Calculated properties

## orthorhombic PbUF₆ (space group Cmme, no. 67)
hybrid DFT (HSE06) results
calculated E_gap: 3.36 eV

## AgIO2F2 (space group Cmcm)
hybrid DFT (HSE06) results
calculated E_gap: 4.27 eV

## orthorhombic Zn₂PaPuO₈ (space group Cmmm, no. 65)
hybrid DFT (HSE06) results
calculated E_gap: 2.13 eV

## orthorhombic LaPO₄ (space group Cmcm, no. 63)
hybrid DFT (HSE06) results
calculated E_gap: 7.55 eV
experiment: LaPO4 (P21/c): optical gap 8.0 eV (host exciton creation energy near 10 K)

## BiCoPaO5 (space group C2/c)
hybrid DFT (HSE06) results
calculated E_gap: 2.68 eV

## monoclinic CsLaPdO₃ (space group C2/m, no. 12)
hybrid DFT (HSE06) results
calculated E_gap: 2.11 eV

## monoclinic Ca₄MnFe₃O₁₀ (space group P2₁/c, no. 14)
hybrid DFT (HSE06) results
calculated E_gap: 2.65 eV

## monoclinic Rb₄Se₅S₃ (space group C2/m, no. 12)
hybrid DFT (HSE06) results
calculated E_gap: 0.00 eV

## monoclinic Rb₃KTl₂Cl₆ (space group C2/m, no. 12)
r2SCAN+rVV10 results
calculated E_gap: 4.29 eV

## triclinic C₁₃H₁₀BrN₃O (space group P1̄, no. 2)
hybrid DFT (HSE06) results
calculated E_gap: 4.12 eV

## rhombohedral DyOF
hybrid DFT (HSE06) results
remark: 4f levels left out
calculated E_gap: 6.66 eV

## orthorhombic TiCoAs (space group Pnma, no. 62)
hybrid DFT (HSE06) results
calculated E_gap: 0.00 eV

## monoclinic Li₃NpBr₈ (space group C2/m, no. 12)
hybrid DFT (HSE06) results
calculated E_gap: 0.95 eV

## rhombohedral BaSnF₆ (space group R3̄, no. 148)
GW (G₀W₀@r2SCAN) results
calculated E_gap: 10.06 eV

## triclinic C₁₁H₈IN₃O₂ (space group P1̄, no. 2)
hybrid DFT (HSE06) results
calculated E_gap: 3.46 eV

## tetragonal CrV₂O₄ (space group I4₁/a, no. 88)
hybrid DFT (HSE06) results
calculated E_gap: 1.86 eV

## monoclinic Cu₂MnCl₅ (space group Cm, no. 8)
r2SCAN+U+rVV10 results
calculated E_gap: 0.00 eV

## monoclinic K₂Tl₃Br₅ (space group C2/m, no. 12)
hybrid DFT (HSE06) results
calculated E_gap: 3.19 eV

## monoclinic C₁₂H₁₆Cl₄N₂Pd (space group C2/m, no. 12)
hybrid DFT (HSE06) results
calculated E_gap: 3.50 eV

## monoclinic Mg₂TaN₃ (space group C2/c, no. 15)
GW (G₀W₀@r2SCAN) results
calculated E_gap: 2.95 eV

## Tl3Bi3US8 (space group R-3m)
r2SCAN+rVV10 results
calculated E_gap: 0.51 eV

## orthorhombic KBeVSe₃ (space group Cmcm, no. 63)
hybrid DFT (HSE06) results
calculated E_gap: 1.17 eV

## tetragonal La₂MnAlO₆ (space group P4/mmm, no. 123)
hybrid DFT (HSE06) results
calculated E_gap: 0.00 eV

## monoclinic NaPu₅Br₁₂ (space group C2/m, no. 12)
hybrid DFT (HSE06) results
calculated E_gap: 0.00 eV

## monoclinic SrY₂PtO₆ (space group P2₁/c, no. 14)
DFT (r2SCAN) results
calculated E_gap: 2.51 eV

## monoclinic TcI₃Br (space group P2₁/m, no. 11)
hybrid DFT (HSE06) results
calculated E_gap: 1.14 eV

## monoclinic CrAu₈Zn₂ (space group C2/m, no. 12)
DFT (r2SCAN) results
calculated E_gap: 0.00 eV

## orthorhombic Cs₂Te₃ (space group Cmc2₁, no. 36)
hybrid DFT (HSE06) results
calculated E_gap: 1.16 eV

## trigonal FeCo₂ (space group P3̄m1, no. 164)
hybrid DFT (HSE06) results
calculated E_gap: 0.00 eV

## Ba2MnAlTe5 (space group Cmc21)
hybrid DFT (HSE06) results
calculated E_gap: 0.00 eV

## C4H9Br3FMnN (space group P21)
hybrid DFT (HSE06) results
calculated E_gap: 5.05 eV

## rhombohedral PbPtF₆ (space group R3̄m, no. 166)
hybrid DFT (HSE06) results
calculated E_gap: 3.85 eV